{"formula": "Y2Sn3Te6", "sg": "C2/m", "xc": "r²SCAN+rVV10", "ΔHf [eV/atom]": -0.88}
{"formula": "orthorhombic Cd₂TeO₅", "sg": "Cmcm", "xc": "r²SCAN", "ΔHf [eV/atom]": -1.22}
{"formula": "orthorhombic PbSn₃O₈", "sg": "C222", "xc": "r²SCAN+rVV10", "ΔHf [eV/atom]": -1.61}
{"formula": "tetragonal Cu₇S₃Cl₄", "sg": "I-4m2", "xc": "r²SCAN", "ΔHf [eV/atom]": -0.48}
{"formula": "tetragonal NaPd₃Hg₅", "sg": "P4/nmm", "xc": "r²SCAN", "ΔHf [eV/atom]": -0.20}
{"formula": "triclinic CsLiBe₂I₃Br₃", "sg": "P1", "xc": "r²SCAN+rVV10", "ΔHf [eV/atom]": -1.25}
{"formula": "Cu2GeO3", "sg": "Cm", "xc": "HSE06", "ΔHf [eV/atom]": -1.06}
{"formula": "orthorhombic Y₂SbTe₄", "sg": "Cmcm", "xc": "optB86b-vdW", "ΔHf [eV/atom]": -1.05}
{"formula": "hexagonal HfFe₆Sn₆", "sg": "P6/mmm", "xc": "r²SCAN", "ΔHf [eV/atom]": 0.00}
{"formula": "CuAlSiO4", "sg": "R-3", "xc": "r²SCAN+U", "ΔHf [eV/atom]": -2.59}
{"formula": "tetragonal ScNb₅C₆", "sg": "P4/mmm", "xc": "r²SCAN", "ΔHf [eV/atom]": -0.68}
{"formula": "tetragonal BaMgGe", "sg": "P4/nmm", "xc": "r²SCAN", "ΔHf [eV/atom]": -0.63}
{"formula": "tetragonal VO₂", "sg": "P4₂nm", "case": "no spin", "xc": "r²SCAN", "ΔHf [eV/atom]": -2.56, "experiment": "VO2 (II): formation enthalpy -721 kJ/mol (298 K)"}
{"formula": "tetragonal Li₂Ca₃Pr₃Zn₄", "sg": "P4/mmm", "xc": "r²SCAN", "ΔHf [eV/atom]": -0.20}
{"formula": "hexagonal In₂Se₃", "sg": "P6₃mc", "xc": "r²SCAN", "ΔHf [eV/atom]": -0.66, "experiment": "In2Se3 (hexagonal): formation enthalpy -343 kJ/mol, or -0.711 eV/atom"}
{"formula": "tetragonal BaSnGeAs₂", "sg": "P4₂mc", "xc": "HSE06", "ΔHf [eV/atom]": -0.58}
{"formula": "tetragonal ScSbSe", "sg": "P4/nmm", "xc": "r²SCAN", "ΔHf [eV/atom]": -1.24}
{"formula": "orthorhombic Ag₂HgSiO₄", "sg": "Fmm2", "xc": "r²SCAN", "ΔHf [eV/atom]": -1.22}
{"formula": "D022 HfAl₃", "xc": "r²SCAN", "ΔHf [eV/atom]": -0.42}
{"formula": "trigonal Ni₄Nb₂O₉", "sg": "P-3c1", "xc": "r²SCAN+U", "ΔHf [eV/atom]": -2.06}
{"formula": "tetragonal Mg₄MnO₅", "sg": "I4/m", "xc": "r²SCAN+U", "ΔHf [eV/atom]": -2.81}
{"formula": "TiGe2", "sg": "P6222", "xc": "r²SCAN", "ΔHf [eV/atom]": -0.38}
{"formula": "hexagonal In₃O₃(BO₃)", "sg": "P6₃/m", "xc": "HSE06", "ΔHf [eV/atom]": -1.79}
{"formula": "orthorhombic AtBr", "sg": "Cmc2₁", "xc": "r²SCAN+D4", "ΔHf [eV/atom]": -0.08}
{"formula": "rhombohedral Li₂MgGa", "sg": "R-3m", "xc": "r²SCAN", "ΔHf [eV/atom]": -0.23}
{"formula": "orthorhombic Zr₄O₇F", "sg": "Imm2", "xc": "r²SCAN", "ΔHf [eV/atom]": -3.59}
{"formula": "tetragonal Cr₂SnO₆", "sg": "P4₂/mnm", "xc": "r²SCAN+U", "ΔHf [eV/atom]": -1.97}
{"formula": "tetragonal SiS₂", "sg": "P4₂/nmc", "xc": "HSE06", "ΔHf [eV/atom]": -0.72, "experiment": "SiS2 (Ibam): formation enthalpy -250 kJ/mol (298 K, thermochemical tables)"}
{"formula": "orthorhombic La₅GaTi₄O₁₇", "sg": "Pnnm", "xc": "r²SCAN", "ΔHf [eV/atom]": -3.50}
{"formula": "orthorhombic PbGeO₃", "sg": "Cmc2₁", "xc": "r²SCAN", "ΔHf [eV/atom]": -1.59}
{"formula": "LaTi7O12", "sg": "P1", "xc": "r²SCAN+U", "ΔHf [eV/atom]": -3.20}
{"formula": "rhombohedral SnBi₃As₆", "sg": "R3m", "xc": "r²SCAN+rVV10", "ΔHf [eV/atom]": 0.00}